First-principles data

r2SCAN+rVV10 predicts that KHf$_2$Se$_4$ (space group Pnma) has an atomic volume of 24.2 Å³/atom.
r2SCAN+rVV10 gives Zn$_2$GeSiP$_4$ (space group I$\bar{4}$) a formation enthalpy of -0.34 eV/atom.
DFT-HSE06 predicts that In$_{11}$Ga$_{12}$Ge$_2$P$_{23}$ (space group P3m1) has an atomic volume of 23.0 Å³/atom.
DFT-PBEsol gives Co$_3$NaO$_6$ (space group C2/m, #12) a ρ of 4.37 g/cm³, an energy above the convex hull of competing phases of -4 meV/atom and a DOS at the Fermi level of 0.75 per eV per atom.
r2SCANh predicts that Sr$_2$Ce$_2$O$_5$ (space group Cmcm) has a calculated minimum direct energy gap of 1.46 eV, a calculated SOC-corrected band gap of 1.30 eV and a ρ of 5.83 g/cm³.
DFT-HSE06 gives K$_2$ZnSnO$_4$ (space group I$\bar{4}$) an atomic volume of 16.9 Å³/atom.
DFT-r2SCAN predicts that TaPd (space group P4/nmm) has a ρ of 14.56 g/cm³, an energy above the convex hull of competing phases of -10 meV/atom, an E$_{coh}$ of 6.40 eV/atom and a DOS at the Fermi level of 0.48 per eV per atom.
DFT-r2SCAN gives WSeS (space group P-6m2) a bulk modulus B$_0$ of 40 GPa.
DFT-r2SCAN gives HfTa$_3$N$_6$ (space group P2$_1$/m) an atomic volume of 10.9 Å³/atom.
r2SCAN+U with 0 eV on Co gives CoVO$_4$ (space group Cmcm) (element: O, u: Co 0) a formation energy of a surface O vacancy of 1.26 eV.
DFT-r2SCAN predicts that lead metatantalate (PbTa$_2$O$_6$) (space group P$\bar{3}$1m) has a ρ of 8.44 g/cm³, an energy above the convex hull of competing phases of 32 meV/atom and an E$_{coh}$ of 6.71 eV/atom.
DFT (LDA) gives the (221) surface of LaPd3S4 (space group Pm-3n) a surface energy σ of 1.04 J m⁻².
DFT-r2SCAN predicts that zinc molybdenum oxide (ZnMoO$_4$) (space group I$\bar{4}$) has an atomic volume of 25.0 Å³/atom. In experiments on ZnMoO4 (P-1), the volume is 14.27 Å³/atom (diffraction).
r2SCAN+U gives SrCaCrF$_7$ (space group Pnma) a crystal elongation from the Wulff construction of 1.06, a flatness of the Wulff construction of 1.65, a Wulff area fraction of the main facet family of 44 %, an average surface energy γ$_{avg}$ of the Wulff particle of 0.58 J m⁻², an energy of formation for a particle 5 nanometres in size of -3.711 eV/atom and a sphericity Ψ of the equilibrium particle shape of 0.88.
r2SCAN+rVV10 gives the (010) facet of Zr$_6$VBr$_{11}$ (space group P$\bar{1}$) a surface energy σ of 0.15 J m⁻².
r2SCAN+U gives manganese aluminum oxide spinel a shear modulus of 84 GPa and a Young's modulus of 222 GPa. As measured, it has a shear modulus of 88.7 GPa (single crystal, Brillouin scattering).